DFT results

According to LDA, TiHf2SiO8 [Pm] (remark: doubtful: it includes the strain energy of another functional's geometry) has a ΔH_f of -3.42 eV atom⁻¹.

At the GGA-PBE level, HgCd2Zn2S5 [R3m] (+3% equibiaxial strain in (0001), other strain components zero) shows a m_h* (harmonic average over directions) of 0.273 m₀, a strain energy per atom of 14.87 meV atom⁻¹ and an average in-plane normal stress (+ tensile, − compressive) of 3.361 GPa.

At the LDA level, Ge3Si3N8 [R3] (biaxially strained by +1.6% in the (0001) plane) (remark: doubtful) shows a strain energy per atom of 7.986 meV atom⁻¹.

At the GW (G0W0@PBE) level, In2AlP2As [Cm] shows a theoretical E_gap of 1.56 eV.

According to GGA-PBE, TaSi5C6 [P3m1] (+2% biaxial strain in the (0001) plane) has a lattice strain Δd/d_0 of the (0001) planes of -0.618 %.

According to SevenNet-l3i5 (machine-learned potential), InBiF4 [Cmmm] has a ΔH_f of -2.16 eV atom⁻¹.

At the PET-OMAD-S (machine-learned potential) level, CaZn2N2 [P-3m1] shows a lowest zone-center optical phonon frequency (negative if imaginary) of 151.9 cm⁻¹.

At the GGA-PBEsol level, BaPbZr2O6 [Pmm2] shows an electron effective mass m* of 0.68 m₀.

At the LDA level, a 2D form of HfZrSe2Te2 (isotropic in-plane strain of +1.2%) shows a theoretical E_gap of 0.00 eV.

At the PET-OMat-S (machine-learned potential) level, GeO2 [P6322] shows an average volume per atom of 18.1 Å^3/atom. In experiments on GeO2 (P42/mnm), the volume is 9.22 Å³/atom (diffraction).

At the GFN1-xTB (tight binding) level, GaAs shows a compression modulus of 56 GPa. As measured, GaAs (F-43m) has a bulk modulus of 75 GPa (cubic).

According to GGA-PBEsol, SnGe2C3 [Cc] (P1 order) has an average volume per atom of 13.1 Å^3/atom.